Ru₅Rh in Pmm2 | GGA-PBE | unit-cell edge length a 2.722 Å | cell length b 12.89 Å | unit cell dimension c 4.719 Å | crystallographic density Dx 12.20 g/cm3 | mean nearest-neighbour distance 2.651 Å | shortest Ru–X distance (X in the first shell) 2.639 Å
Sc₄AlN₅ in R3̄m, biaxial ε∥ = -1.2%, (0001) plane | GGA-PBE | unit-cell edge length a 3.100 Å | unit cell dimension c 38.44 Å | crystallographic density Dx 4.313 g/cm3 | mean nearest-neighbour distance 2.191 Å | shortest Al–X distance (X in the first shell) 2.118 Å | first-shell Al bond distance (max.) 2.118 Å
Co₂Pt₅NiSi₈ in Cm, uniaxial [100] strain of +2% | GGA-PBEsol | unit-cell edge length a 11.98 Å | cell length b 6.841 Å | unit cell dimension c 5.344 Å | crystallographic density Dx 10.44 g/cm3 | mean nearest-neighbour distance 2.325 Å | shortest Ni–X distance (X in the first shell) 2.356 Å
cubic Rb₂S, 1.5 GPa | GGA-PBE | unit-cell edge length a 7.629 Å | crystallographic density Dx 3.036 g/cm3 | mean nearest-neighbour distance 3.304 Å | shortest S–X distance (X in the first shell) 3.304 Å | first-shell S bond distance (max.) 3.304 Å | relative volume variation -7.673 %; vs lab value: Rb2S (antifluorite, Fm-3m) at ambient pressure: a = 7.65 Å; Rb2S (fluorite, Fm-3m) at ambient pressure: density 2.99 g/cm³ (X-ray)
YBaPI₂ in P6̄m2, 6 GPa | r²SCAN+rVV10 | unit-cell edge length a 4.384 Å | unit cell dimension c 11.10 Å | crystallographic density Dx 4.595 g/cm3 | mean nearest-neighbour distance 3.000 Å | mean bond length between the Ba site and its 6 nearest neighbours 3.313 Å
BaSrTi₂O₆ in Imm2, uniaxial [100] strain of +1.2% | GGA-PBEsol | unit-cell edge length a 5.656 Å | cell length b 7.822 Å | unit cell dimension c 5.604 Å | crystallographic density Dx 5.582 g/cm3 | mean nearest-neighbour distance 2.056 Å | shortest Ti–X distance (X in the first shell) 1.878 Å
Sn₄SSe₃ in Pm | rev-vdW-DF2 | unit-cell edge length a 4.447 Å | cell length b 4.152 Å | unit cell dimension c 11.59 Å | crystallographic density Dx 5.775 g/cm3 | mean nearest-neighbour distance 2.741 Å | cell angle beta (conventional cell) 90.06 °
K2Na2OI2 in I4/mmm, at 2 GPa | GGA-PBEsol | unit-cell edge length a 5.044 Å | unit cell dimension c 15.24 Å | crystallographic density Dx 3.375 g/cm3 | mean nearest-neighbour distance 2.526 Å | shortest I–X distance (X in the first shell) 3.001 Å | first-shell I bond distance (max.) 3.001 Å
Se in Pmma, biaxial ε∥ = -1.2%, (100) plane | GGA-PBEsol | unit-cell edge length a 8.032 Å | cell length b 2.742 Å | unit cell dimension c 3.934 Å | crystallographic density Dx 6.056 g/cm3 | mean nearest-neighbour distance 2.670 Å | shortest Se–X distance (X in the first shell) 2.670 Å; vs lab value: unstrained Se (phase not stated): density 4.8 g/cm³ (given as specific gravity)
L11 PtPd in R-3m, -1% biaxial strain in the (0001) plane | GGA-PBEsol | unit-cell edge length a 2.719 Å | unit cell dimension c 13.67 Å | crystallographic density Dx 17.15 g/cm3 | mean nearest-neighbour distance 2.719 Å | shortest Pt–X distance (X in the first shell) 2.719 Å | first-shell Pt bond distance (max.) 2.767 Å
Cs2RbTaO8 in I-42m, +1% biaxial strain in the (001) plane | LDA | unit-cell edge length a 7.277 Å | unit cell dimension c 7.644 Å | crystallographic density Dx 5.416 g/cm3 | mean nearest-neighbour distance 1.852 Å | shortest Cs–X distance (X in the first shell) 2.886 Å | first-shell Cs bond distance (max.) 3.355 Å
Ti₄VCN₄ in Immm, biaxial ε∥ = +0.8%, (001) plane | r²SCAN | unit-cell edge length a 3.014 Å | cell length b 4.249 Å | unit cell dimension c 14.92 Å | crystallographic density Dx 5.395 g/cm3 | mean nearest-neighbour distance 2.111 Å | shortest N–X distance (X in the first shell) 2.113 Å
FeCo₉ in Amm2, 3 GPa | GGA-PBE | unit-cell edge length a 4.041 Å | cell length b 2.486 Å | unit cell dimension c 21.50 Å | crystallographic density Dx 9.012 g/cm3 | mean nearest-neighbour distance 2.471 Å | shortest Fe–X distance (X in the first shell) 2.483 Å
chalcopyrite CuGaSe₂, uniaxial [001] strain of -1% | GGA-PBEsol | unit-cell edge length a 5.590 Å | unit cell dimension c 10.97 Å | crystallographic density Dx 5.644 g/cm3 | mean nearest-neighbour distance 2.393 Å | shortest Ga–X distance (X in the first shell) 2.431 Å | first-shell Ga bond distance (max.) 2.431 Å; vs lab value: unstrained CuGaSe2 (chalcopyrite, I-42d): density 5.56 g/cm³; unstrained CuGaSe2 (I-42d): a = 5.607, c = 10.99 Å
In₂NAs in R3m, biaxial ε∥ = -1%, (0001) plane | GGA-PBE | unit-cell edge length a 3.886 Å | unit cell dimension c 20.14 Å | crystallographic density Dx 6.024 g/cm3 | mean nearest-neighbour distance 2.314 Å | shortest N–X distance (X in the first shell) 2.184 Å | first-shell N bond distance (max.) 2.318 Å
In5GaTe2Se4 in P3m1 | PBE+D3(BJ) | unit-cell edge length a 4.094 Å | unit cell dimension c 25.02 Å | crystallographic density Dx 5.556 g/cm3 | mean nearest-neighbour distance 2.697 Å | shortest Ga–X distance (X in the first shell) 2.580 Å | first-shell Ga bond distance (max.) 2.635 Å